DFT results

[DFT-PBEsol] wurtzite ZnTe (P63mc), (11-20) surface, 4.3 Å film: electron affinity = 2.9 eV; vs observed: ZnTe (zincblende, F-43m): electron affinity = 3.53 eV (300 K)
[PET-MAD-S 1.6 (machine-learned potential)] RuWO4 (#65): bulk modulus = 234 GPa
[DFT-PBE] gamma-Sn3N4, neutral N interstitial, Sn-rich environment, 28 atoms per supercell (remark: doubtful: it includes the strain energy of another functional's geometry): formation energy = 3.6 eV
[PBE+D3(BJ)] GaIn2Se3 (#1), nanosheet, 2L: cleavage energy = 0.3 J/m²
[DFT-HSE06] chalcopyrite GaCuSe2, (110)-oriented surface, 4.0-Å-thick slab: electron affinity = 3.4 eV; vs observed: GaCuSe2 (I-42d): electron affinity = 4 eV
[rVV10] Hf3S5Se (Cm), sheet, 1 layer: calculated band gap = 1.0 eV; vs observed: bulk Hf3S5Se (alloy, P-3m1): band gap = 1.73 eV (300 K, optical absorption edge)
[DFT-PBE] CdSrSi3 (#107), (100)-oriented surface, 7.0-Å-thick slab: work function = 3.6 eV
[DFT-r2SCAN] ZnCu2GeTe4 (#121), Ni dopant on a Cu site, 1 out of 8: lattice constant a = 6.000 Å, lattice constant c = 12.02 Å, mean distance from the doped site to its 4 nearest neighbours = 2.471 Å, change in volume per atom = -0.656 %